Within GGA-PBEsol, AlB₂N₃ [Imm2, orthorhombic] is found to have an atomic volume of 7.2 Å³/atom.
Within LDA, VWSe₂Te₂ [P-6m2, hexagonal] (remark: doubtful) is found to have an atomic volume of 21.2 Å³/atom.
RhPtAl₂ [I4/mmm, tetragonal] was studied in r²SCAN, where its atomic volume equals 13.8 Å³/atom.
1T-TiSe₂ [P-3m1, trigonal] (-1.2% uniaxial strain along [1-100]) was studied in vdW-DF3-opt1, where its atomic volume equals 20.9 Å³/atom. When unstrained TiSe2 (P-3m1) is measured, the volume is 21.60 Å³/atom (diffraction).